{"formula": "BeCdO₂", "sg": "I4̄2d", "case": "external pressure of 4.5 GPa", "xc": "PET-MAD-S 1.6 (machine-learned potential)", "atomic volume [Å3/atom]": 10.0}
{"formula": "Zn3S2Te", "sg": "Imm2", "xc": "MS1", "atomic volume [Å3/atom]": 22.5}
{"formula": "Nb3Se", "sg": "Pm-3n", "xc": "MS-PBEl", "atomic volume [Å3/atom]": 16.8}
{"formula": "zirconium digermanide", "sg": "Cmcm", "experimental value": "volume 17.78 Å³/atom (diffraction)", "xc": "GGA-PBEsol", "atomic volume [Å3/atom]": 17.8}
{"formula": "La₂O₂ClI", "sg": "P4mm", "xc": "r²SCAN", "atomic volume [Å3/atom]": 23.2}
{"formula": "MgNiO2", "sg": "Pmmm", "case": "-1.5% uniaxial strain along [001]", "xc": "AM05", "atomic volume [Å3/atom]": 8.9}
{"formula": "RbTlPdF₃Br", "sg": "Pm", "case": "(001) in-plane biaxial strain of -1%", "xc": "vdW-DF", "atomic volume [Å3/atom]": 24.5}
{"formula": "NaBaSrO₆I", "sg": "F4̄3m", "xc": "GGA-PBEsol", "atomic volume [Å3/atom]": 13.8}
{"formula": "AuRhS₂", "sg": "R3̄m", "xc": "r2SCAN-L", "atomic volume [Å3/atom]": 19.3}
{"formula": "SnTiS₂Se₂", "sg": "P3m1", "xc": "r2SCAN+rVV10", "atomic volume [Å3/atom]": 23.0}
{"formula": "InAl₃Se₄", "sg": "P6₃mc", "xc": "r2SCAN+D3(BJ)", "atomic volume [Å3/atom]": 26.0}
{"formula": "BaMg₄Ga₂Pb", "sg": "P4/mmm", "xc": "LDA", "atomic volume [Å3/atom]": 24.7}